Calculated properties

Task: estimate the DFT-PBE result for SnPbSe$_{2}$ in No. 166 (-1.2% isotropic strain within the (10$\bar{1}$0) plane).
Answer: energy relative to the unstrained cell 2.081 meV/atom and mean in-plane stress, positive in tension -1.001 GPa

Q: What does rev-vdW-DF2 give for CGe$_{2}$Si$_{2}$ in No. 160 (P = 1 GPa)?
A: The density of states within about 0.2 eV of the Fermi level is 0.132 states/eV per atom.

Task: estimate the DFT-PBE result for HfZrO$_{3}$S in No. 25 (remark: doubtful: it relaxed to a cell whose proportions differ from the given one's by over 8%).
Answer: volume 17.3 Å³ per atom

Q: What does DFT-PBEsol give for Sr$_{2}$NbRuO$_{6}$ in No. 12?
A: The energy of formation is -2.54 eV per atom.

Task: estimate the r²SCAN+rVV10 result for CoAl in No. 166 (-1% isotropic strain within the (0001) plane).
Answer: density of states within about 0.2 eV of the Fermi level 0.599 states/eV per atom, mean Fermi velocity 3.519 10⁵ m/s, spin polarisation near the Fermi level -48.51 % and largest spin moment on one atom 1.782 μB

Experiment gives SiO2 (P42/mnm) an optical gap of 8.75 eV (single crystal, 290 K, optical absorption threshold).
Q: What does HSE06@PBE give for SiO$_{2}$ in No. 9?
A: The calculated smallest direct gap is 7.532 eV.

Task: estimate the DFT-PBE result for an ultrathin sheet of TiS$_{2}$ (keeping the SnS$_{2}$ lattice).
Answer: mean distance to the nearest neighbour 2.497 Å, height between the outermost atoms 2.596 Å and mean distance from the Ti site to its 6 nearest neighbours 2.497 Å

Q: What does DFT-PBEsol give for Pt$_{4}$SiHf$_{3}$ in No. 6?
A: The density of states within about 0.2 eV of the Fermi level is 0.497 states/eV per atom.

Q: What does DFT (LDA) give for YRh$_{3}$C in No. 221 (uniaxial strain ∥ [111]: +1.5%)?
A: The energy relative to the unstrained cell is 2.288 meV/atom and the uniaxial stress, positive in tension is 3.568 GPa.

Experimentally, HfSiO4 (I41/amd) has a highest zone-centre phonon of 1022 cm⁻¹ (powder, Raman spectroscopy).
Q: What does DFT-PBEsol give for HfSiO$_{4}$ in No. 12 (remark: without LO-TO splitting)?
A: The top optical phonon is 1048 cm⁻¹.

Task: estimate the SCAN result for Sn$_{4}$Ge$_{3}$C in No. 215.
Answer: energy of formation 0.39 eV per atom

Task: estimate the PBE+D3(BJ) result for VSn$_{2}$S$_{6}$ in No. 164 (+1% isotropic strain within the (0001) plane).
Answer: volume 20.8 Å³ per atom

Q: What does PET-OMat-S+D3(BJ) (machine-learned potential) give for Hf$_{3}$ZrO$_{8}$ in No. 25 (+1.5% isotropic strain within the (010) plane)?
A: The energy relative to the unstrained cell is 4.210 meV/atom and the mean in-plane stress, positive in tension is 3.914 GPa.

Q: What does WC give for an ultrathin sheet of VSSe?
A: The work function is 5.18 eV.

Task: estimate the DFT (LDA) result for Ta2O5 in Pbam.
Answer: energy relative to the I4/mmm structure -59.66 meV/atom

Task: estimate the DFT-PBEsol result for ZnAl in No. 65.
Answer: energy of formation 0.09 eV per atom

In the lab, unstrained Ga (phase not stated) shows a band gap of 0 eV (a metal, no gap).
Task: estimate the DFT-r2SCAN result for Ga-II in No. 220 (uniaxial strain ∥ [111]: -1.6%).
Answer: calculated band gap 0.00 eV

Task: estimate the DFT-PBE result for HfTaMoC$_{3}$ in No. 15 (uniaxial strain ∥ [010]: -2%).
Answer: lattice constant a 5.533 Å, lattice constant b 9.332 Å, lattice constant c 5.521 Å, density 12.13 g/cm³, mean distance to the nearest neighbour 2.209 Å and shortest distance from C to its first shell of neighbours 2.190 Å

Task: estimate the EAM (force field) result for TiMo$_{3}$Fe$_{8}$ in No. 156 (uniaxial strain ∥ [0001]: -1%).
Answer: energy relative to the unstrained cell 0.984 meV/atom and uniaxial stress, positive in tension -2.369 GPa

Q: What does vdW-DF-cx give for moschelite (HgI) (P = 3 GPa)?
A: The hole mass (harmonic mean over directions) is 0.350 m_e.

Q: What does PET-OMat-S (machine-learned potential) give for Pd2GeSi in Pmn21?
A: The volume is 15.8 Å³ per atom.

Task: estimate the DFT-PBE result for IrNi2Au in Pmmm (at 3 GPa).
Answer: longest distance from Ir to its first shell of neighbours 2.776 Å and change in volume -1.476 %

Q: What does DFT-PBEsol give for HfZrO$_{4}$ in No. 4 (-2.4% isotropic strain within the (001) plane)?
A: The mean electron mass is 1.30 electron masses.

Q: What does MACE-MPA-0 (machine-learned potential) give for GaAlSb$_{2}$ in No. 160?
A: The energy relative to the P-4m2 order is 0.636 meV/atom.

Measurements on unstrained C (diamond, Fd-3m) find a highest zone-centre phonon of 1332 cm⁻¹ (single crystal, T2g, Raman).
Q: What does PET-OMat-S+D3(BJ) (machine-learned potential) give for diamond (C) (+2% isotropic strain within the (110) plane) (remark: without LO-TO splitting)?
A: The top optical phonon is 1257 cm⁻¹.

Task: estimate the PET-OMAD-S (machine-learned potential) result for Na$_{2}$HgCl$_{3}$ in No. 164.
Answer: energy of formation -1.23 eV per atom

Task: estimate the DFT-HSE06 result for antifluorite K$_{2}$Te (P = 2 GPa).
Answer: calculated band gap 3.10 eV

Q: What does MACE-MPA-0 (machine-learned potential) give for Mg$_{2}$SnSiAs$_{4}$ in No. 5?
A: The volume is 26.1 Å³ per atom.

Task: estimate the CHGNet 0.3.0 (machine-learned potential) result for Mg$_{2}$AsF in No. 166 (P = 10 GPa).
Answer: volume 15.0 Å³ per atom

Task: estimate the DFT-PBEsol result for MgZn3O4 in Amm2 (-3.6% uniaxial strain along [010], other dimensions held) (remark: doubtful).
Answer: mean electronic relative permittivity 4.475 and long-wavelength refractive index (mean over directions) 2.115

In the lab, BeS (F-43m) shows a band gap of 5.5 eV.
Task: estimate the HSE06@PBE result for rocksalt BeS.
Answer: calculated band gap 1.86 eV

Q: What does MACE-MPA-0 (machine-learned potential) give for Cu3Ni in Pm-3m?
A: The energy of formation is 0.01 eV per atom.